Simulation summary

Formula & Symmetry & Case & Theory & Result & observed \\
\hline
TiSn4O10 & P-1 & (012) surface & DFT (r2SCAN) & E_surf 1.34 J/m^2 & - \\
Pd2InSe3 & P-3m1 & - & DFT (r2SCAN) & modulus of rigidity 23 GPa; elastic modulus (E) 61 GPa & - \\
(201) post-titanite CaGe₂O₅ surface & - & - & DFT (r2SCAN) & E_vac − E_VBM 6.95 eV & - \\
Ta₉Ti₇Ba₆O₄₂ & Cm & - & DFT (r2SCAN) & modulus of rigidity 85 GPa; elastic modulus (E) 215 GPa & - \\
CuN3 & I41/amd & - & r²SCAN+rVV10 & ΔEf 0.56 eV atom⁻¹ & formation enthalpy = 281 kJ/mol \\
(111) IrSc₃C₄ surface & C2/m & - & DFT (r2SCAN) & work function 2.85 eV & - \\
Bi2OSe2 & P4/nmm & - & G0W0 with spin-orbit coupling & calculated Eg 0.66 eV & - \\
ordered Cd₀.₂Zn₀.₈Se & I-4 & temperature: 300 & r²SCAN+rVV10 & LTC in the direction of easiest heat flow at 300 K from the phonon Boltzmann equation at the r2SCAN level 8.36 W m⁻¹ K⁻¹; isotopically pure average lattice thermal conductivity at 300 K (r2SCAN, BTE) 8.29 W m⁻¹ K⁻¹; τ_4ph⁻¹/τ_tot⁻¹ for heat-carrying modes (r2SCAN-BTE, T = 300 K) 15.0 %; phonon MFP at 50% of cumulative κL at 300 K from the Boltzmann transport equation with r2SCAN 192.2 nm; aa component of the lattice thermal conductivity tensor at 300 K (BTE with r2SCAN force constants) 8.36 W m⁻¹ K⁻¹; κL along b at 300 K (r2SCAN, phonon BTE) 8.36 W m⁻¹ K⁻¹ & - \\